Computed values

crystal  space group  system  functional  remark  result  expt.
In₂Ga₂AlN₅ (indium gallium aluminum nitride)  R3m, #160  -  PET-MAD-S 1.6 (machine-learned potential)  without LO-TO splitting  highest zone-center phonon 770 cm-1  -
Cs2SeCl4Br2  I4/mmm  +1.5% biaxial strain in the (001) plane  GGA-PBEsol  -  volume 32 Å³/atom  -
Ba-Au-Zn compound BaAuZn₂  R3̄m, #166  -  SCAN  doubtful: it includes the strain energy of another functional's geometry  formation energy -0.5 eV/atom  -
HfAu2In  P4/mmm  -  r²SCAN  -  volume 20 Å³/atom  HfAu2In (Fm-3m): volume 17.28 Å³/atom (diffraction)
Ga₃Al₂AsSb₄  Imm2, #44  -  GGA-PBEsol  doubtful: the gap is so narrow that the bands may be inverted  electron effective mass 0.03 m_e  -
YZr₂B₆ (yttrium zirconium boride)  P6/mmm, #191  -  MACE-MPA-0 (machine-learned potential)  -  formation energy -0.8 eV/atom  -
Ba₂As (barium arsenide)  I4/mmm, #139  -1.5% biaxial strain in the (100) plane  MS-B86bl  -  calculated band gap 0.0 eV  -
LiMoOsAl  F-43m  -2.4% biaxial strain in the (001) plane  r²SCAN  -  volume 13 Å³/atom  -
Hf3Fe2Ni  P4/mmm  +3% uniaxial strain along [100], other dimensions held  MACE-MPA-0 (machine-learned potential)  without LO-TO splitting  highest zone-center phonon 187 cm-1  -
HfGeO₄  Cmmm, #65  +1% biaxial strain in the (001) plane  GGA-PBEsol  without LO-TO splitting  highest zone-center phonon 778 cm-1  -
Nb-Zn-Ga compound Nb₂ZnGa₅  Cmmm, #65  on the lattice of Hf2ZnGa5  HSE  -  calculated band gap 0.0 eV  -
A15 Nb₃Ge  -  +3% uniaxial strain along [001], other dimensions held  r²SCAN  -  density of states within about 0.2 eV of the Fermi level 1.146 states/eV per atom; uniaxial stress, positive in tension 6.940 GPa  -
TlFeS₂ (thallium iron sulfide)  C2/m, #12  -  GGA-PBEsol  not the ground state; doubtful  formation energy -0.4 eV/atom  -
K₂PtF₄ (potassium platinum fluoride)  P4/mmm, #123  -  GGA-PBEsol  without LO-TO splitting  highest zone-center phonon 535 cm-1  -
ordered MnS₀.₇₅Se₀.₂₅  Cm, #8  -  TASK  not the ground state  magnetic moment 2.5 μB/atom  -
thortveitite-type In₂Ge₂O₇  C2/m, #12  +2.4% shear strain between [100] and [010]  MACE-MPA-0 (machine-learned potential)  -  lowest optical phonon at the zone centre (negative if imaginary) -35.45 cm⁻¹  -
Mo₂Si₃C₅  R3m, #160  -  HSE12  -  volume 11 Å³/atom  -
V-Fe compound V₃Fe₅  R32, #155  -  GGA-PBEsol  doubtful  volume 11 Å³/atom  -
In₂N (indium nitride)  P6₃mc, #186  -  GGA-PBEsol  -  volume 17 Å³/atom  -
YAgPb₂S₄ (yttrium silver lead sulfide)  P2/m, #10  -  r2SCAN+rVV10+SOC  doubtful  electron effective mass 0.38 m_e  -
Hf₂SnSSe₅  P3m1, #156  -  r2SCAN+D3(BJ)  -  lowest optical phonon at the zone centre (negative if imaginary) 17.42 cm⁻¹  -
NiAg7  Fm-3m  -  GGA-PBEsol  -  bulk modulus 129 GPa  -
Pd-Cu-Al compound PdCuAl₂  Fm3̄m, #225  -  AM05  -  lowest optical phonon at the zone centre (negative if imaginary) 136.1 cm⁻¹  -
ordered BaS₀.₅Se₀.₅  R3̄m, #166  -  HSE  -  calculated band gap 2.9 eV  -